When TlCaI₃ in #63 (start: r²SCAN) is calculated with G0W0@r2SCAN, the min. E_g^dir (G0W0, r2SCAN start) is 5.31 eV and the energy of the minimum direct gap above E_g in r²SCAN-based G₀W₀ is 0.19 eV.
We ran r2SCAN+U on Li2NiCoO4 in P-1 and found that its site magnetic moment (max.) is 0.96 μ_B, its magnetisation μ_0M is 0.00 T and its energy of the lowest non-ferromagnetic order relative to the ferromagnetic state is -5 meV per magnetic atom.
When Sr₄Ni₂O₃(PO₄)₂ in #166 is calculated with r2SCAN, the volume is 12.5 Å³/atom.
We ran HSE06 on aluminium arsenide (AlAs) and found that its calculated minimum direct band gap is 2.85 eV, its density is 3.69 g/cm3 and its ΔE vs. competing phases is -615 meV atom⁻¹. When it is measured, the smallest direct gap is 3.03 eV (zincblende, 300 K, excitonic gap, high impurity content, photoluminescence) and the density is 3.76 g/cm³ (cubic, 300 K).
When FeNbTe₃ in #11 is calculated with r2SCAN+rVV10, the volume is 26.8 Å³/atom.
When MgPtF₆ in #148 is calculated with HSE06, the ΔH_f is -2.32 eV atom⁻¹.
We ran r2SCAN+rVV10 on MgCrSb in P4/nmm and found that its density is 5.26 g/cm3, its E_coh is 3.06 eV atom⁻¹ and its total density of states (TDOS) at E_F is 0.075 per eV per atom.
We ran r2SCAN+U on Na₂NiTiO₄ in #10 and found that its total magnetic moment per atom is 0.00 μ_B/atom.
When Pd₃Bi in #194 is calculated with r2SCAN, the density is 12.70 g/cm3, the ΔE vs. competing phases is 23 meV atom⁻¹, the E_coh is 3.86 eV atom⁻¹ and the total density of states (TDOS) at E_F is 0.58 per eV per atom.
We ran r2SCAN+rVV10 on RuP₂O₇ in #4 and found that its volume is 12.5 Å³/atom.
When Ac2CuTcO6 in P21/c is calculated with r2SCAN, the calculated band-gap energy is 0.60 eV.
We ran r2SCAN on Li3MnH6 in P21/c and found that its calculated minimum direct band gap is 0.70 eV.
We ran r2SCAN on Ta₄SiO₁₂ in #82 and found that its ΔH_f is -3.08 eV atom⁻¹.
When Na₃BiO₄ in #12 is calculated with r2SCAN, the density is 5.57 g/cm3 and the E_coh is 3.62 eV atom⁻¹.
When NaAu₃S₂ in #166 is calculated with r2SCAN+rVV10, the volume is 25.2 Å³/atom.
When Na3B2Cl9 in P-1 is calculated with r2SCAN+rVV10, the density is 1.98 g/cm3, the ΔE vs. competing phases is 31 meV atom⁻¹ and the E_coh is 3.55 eV atom⁻¹.
We ran r2SCAN+rVV10 on EuBiO₃ in #129 and found that its ΔH_f is -2.27 eV atom⁻¹.
When ordered SnSb₀.₅P₀.₅ in #129 (no spin) is calculated with r2SCAN, the ΔH_f is 0.07 eV atom⁻¹.
We ran HSE06 on Sr₂CaSnS₄ in #10 and found that its calculated band-gap energy is 2.53 eV.
We ran r2SCAN on TiVRe₂ in #225 and found that its B_0 is 273 GPa.
We ran r2SCAN+U on Cr3BO6 in Pnma and found that its volume is 9.2 Å³/atom. Measurements on it find a volume of 9.14 Å³/atom (diffraction).
We ran r2SCAN+rVV10 on NaGeCl₃ in #148 and found that its density is 2.59 g/cm3, its ΔE vs. competing phases is 39 meV atom⁻¹ and its E_coh is 3.22 eV atom⁻¹.
When Li₂ZnO₂ in #43 is calculated with HSE06, the volume is 9.8 Å³/atom.
We ran r2SCAN on Na₂PtO₃ in #70 and found that its density is 7.20 g/cm3, its ΔE vs. competing phases is -108 meV atom⁻¹ and its E_coh is 4.06 eV atom⁻¹.